First-principles data

[HSE06] cubic perovskite cesium cadmium chloride: lattice parameter along the a axis = 5.287 Å, ρ = 3.952 g/cc, nearest-neighbor distance averaged over all atoms = 2.862 Å [measured: a = 5.2 Å (diffraction); CsCdCl3 (P63/mmc): density = 3.96 g/cm³ (single crystal, measured density)]